With r²SCAN, we obtain for NbLi$_3$O$_4$ (P2/c, #13) an average volume per atom of 9.2 Å^3/atom. When NbLi3O4 (C2/m) is measured, the volume is 9.48 Å³/atom (300 K, diffraction).
Calculations on ScAgMgSe$_3$ (Cm, #8) with PET-OMat-S+D3(BJ) (machine-learned potential) yield an average volume per atom of 26.7 Å^3/atom.
With GGA-PBEsol, we obtain for NiMoV$_2$ (P4/mmm, #123) an average volume per atom of 12.9 Å^3/atom.
With GFN1-xTB (tight binding), we obtain for anti-rutile Ti$_2$N (-1.2% biaxial strain parallel to (110)) an average volume per atom of 12.2 Å^3/atom. In the lab, unstrained Ti2N (P42/mnm) shows a volume of 12.37 Å³/atom (diffraction).
With r²SCAN, we obtain for K$_2$SiAsP (Ima2, #46) an average volume per atom of 28.4 Å^3/atom.
Calculations on SnPt2S2Se4 (P3m1) with r2SCAN+rVV10 yield an average volume per atom of 22.0 Å^3/atom.
With PET-OMat-S (machine-learned potential), we obtain for hexagonal C40 TiSi$_2$ (uniaxial strain ε = +1.5% along [1$\bar{1}$00]) an average volume per atom of 14.3 Å^3/atom. When unstrained TiSi2 (Fddd) is measured, the volume is 14.14 Å³/atom (diffraction).
Calculations on IrN$_2$ (P2$_1$/c, #14) (-0.75% biaxial strain parallel to (100)) with r²SCAN yield an average volume per atom of 9.1 Å^3/atom.
Calculations on YKSiSe$_2$S$_2$ (P2$_1$, #4) with GGA-PBEsol yield an average volume per atom of 25.7 Å^3/atom.
Calculations on NaGeBiTe$_3$ (P3m1, #156) (uniaxial strain ε = +2% along [0001]) with r²SCAN yield an average volume per atom of 31.4 Å^3/atom.
With DFT-LDA, we obtain for Ni$_3$ZnS$_4$ (P$\bar{4}$3m, #215) an average volume per atom of 15.0 Å^3/atom.
Calculations on C$_{12}$H$_4$F$_4$Cl$_2$Se$_2$ (P$\bar{1}$, #2) (uniaxial strain ε = -1% along [010]) with rVV10 yield an average volume per atom of 13.2 Å^3/atom.
Calculations on CBrN (Pmmn) (at 1.5 GPa) with PBEsol+D3(BJ) yield an average volume per atom of 18.0 Å^3/atom.
Calculations on Ag2MgSnS4 (Ama2) with SevenNet-l3i5 (machine-learned potential) yield an average volume per atom of 24.6 Å^3/atom.
With GGA-PBEsol, we obtain for ordered Sc$_{0.25}$Ga$_{0.5}$In$_{0.25}$N (Pmm2, #25) an average volume per atom of 13.0 Å^3/atom.
With GGA-PBEsol, we obtain for WNiAs$_2$ (P6$_3$/mmc, #194) an average volume per atom of 14.9 Å^3/atom.
Calculations on ScY$_4$Sb$_5$ (I4/m, #87) with MACE-MPA-0 (machine-learned potential) yield an average volume per atom of 29.2 Å^3/atom.
With PET-MAD-S 1.6 (machine-learned potential), we obtain for Hg$_2$ZrSb (I$\bar{4}$m2, #119) (-0.8% biaxial strain parallel to (001)) an average volume per atom of 22.0 Å^3/atom.
Calculations on ordered BaCaHgAs$_{0.5}$P$_{0.5}$Bi (Cm, #8) with SOGGA yield an average volume per atom of 29.6 Å^3/atom.
With N12, we obtain for BiAlO$_3$ (C2/m, #12) an average volume per atom of 11.9 Å^3/atom.
Calculations on Al$_2$VTi$_3$N$_2$ (P3m1, #156) with GGA-PBEsol yield an average volume per atom of 12.5 Å^3/atom.
Calculations on NbMoAl6 (P4/mmm) (-1.5% uniaxial strain along [001]) with mBEEF yield an average volume per atom of 15.0 Å^3/atom.
Calculations on VCo3 (Pm-3m) with MACE-MPA-0 (machine-learned potential) yield an average volume per atom of 11.0 Å^3/atom. As measured, VCo3 (P6/mmm) has a volume of 11.21 Å³/atom (diffraction).
With GGA-PBEsol, we obtain for FeNaK$_2$Br$_6$ (Fm$\bar{3}$m, #225) (remark: not the ground state) an average volume per atom of 30.3 Å^3/atom.
Calculations on Sc$_2$MgSiO$_6$ (R$\bar{3}$, #148) with GGA-PBEsol yield an average volume per atom of 9.9 Å^3/atom.
Calculations on In$_3$Fe (P4$_2$/mnm, #136) with HSE (remark: doubtful: a missing or small moment may come from starting with too little spin, or none) yield an average volume per atom of 20.6 Å^3/atom.
Calculations on AlGa (Amm2) with GGA-PBEsol yield an average volume per atom of 17.5 Å^3/atom.
Calculations on Cu$_2$AgCo (P2/m, #10) with MACE-MPA-0 (machine-learned potential) yield an average volume per atom of 13.4 Å^3/atom.
Calculations on Zr8Co3Cu (C222) (-1% biaxial strain in the (010) plane) with vdW-DF2 yield an average volume per atom of 19.5 Å^3/atom.
With GGA-PBEsol, we obtain for ordered Hf$_{1.5}$Zr$_3$Ti$_{1.5}$FeSe$_2$ (P31m, #157) (3 GPa) an average volume per atom of 17.4 Å^3/atom.
Calculations on WMg$_3$N$_4$ (C2/m, #12) with GGA-PBEsol yield an average volume per atom of 12.0 Å^3/atom.
With MACE-MPA-0 (machine-learned potential), we obtain for CuCo$_3$NbTa (R3m, #160) an average volume per atom of 12.9 Å^3/atom.